Calculated properties

With PBE, we obtain for MoWO6 (space group P4mm) (-1.2% uniaxial strain along [110]) a volume of 14.4 Å³ per atom.
Calculations on ScGe2SbS5 (space group P3m1) with rev-vdW-DF2 yield a volume of 21.4 Å³ per atom.
With SevenNet-0 (machine-learned potential), we obtain for KVS2 (space group R3m) a volume of 20.8 Å³ per atom.
With CHGNet 0.3.0 (machine-learned potential), we obtain for TiVO4 (space group Pmmm) a volume of 10.5 Å³ per atom.
Calculations on CdHgZn2S4 (space group Cm) (at 3 GPa) with r2SCAN yield a volume of 21.6 Å³ per atom.
Calculations on SiC (carborundum) (space group Cm) with Tersoff (force field) yield a volume of 10.7 Å³ per atom. In the lab, SiC (24-layer polytype, R3m) shows a volume of 10.37 Å³/atom (diffraction).
Calculations on B1 lanthanum monoantimonide with r2SCAN+rVV10 yield a volume of 34.9 Å³ per atom. As measured, it has a volume of 34.17 Å³/atom (diffraction).
Calculations on Al2GaBAs4 (space group P-42m) (+1.2% biaxial strain in the (001) plane) with MACE-MPA-0 (machine-learned potential) yield a volume of 21.3 Å³ per atom.
Calculations on InAlPSb (space group P-4m2) (-3% uniaxial strain along [100]) with SevenNet-l3i5 (machine-learned potential) yield a volume of 27.8 Å³ per atom.
With MACE-MPA-0 (machine-learned potential), we obtain for Ti6CN5 (space group C2/m) (+1% biaxial strain in the (100) plane) a volume of 9.7 Å³ per atom.
With PET-MAD-S 1.6+D3(BJ) (machine-learned potential), we obtain for HfZr3S2Se6 (space group Pm) a volume of 24.8 Å³ per atom.
With rev-vdW-DF2, we obtain for SnPbSeTe (space group R3m) a volume of 30.8 Å³ per atom.
With PBE, we obtain for GeNi2O4 (space group I-42m) a volume of 13.2 Å³ per atom.
Calculations on tetragonal perovskite barium metatitanate (-0.5% biaxial strain in the (001) plane) with PBEsol yield a volume of 12.8 Å³ per atom. As measured, unstrained BaTiO3 (P4mm) has a volume of 12.86 Å³/atom (diffraction).
With PET-OMat-S (machine-learned potential), we obtain for Co6ZrSiGe5 (space group P-6m2) (+1.5% uniaxial strain along [1-100]) a volume of 13.2 Å³ per atom.
With PBE+D3(BJ), we obtain for NbSnS4 (space group C2/m) (+1.6% biaxial strain in the (100) plane) a volume of 21.4 Å³ per atom.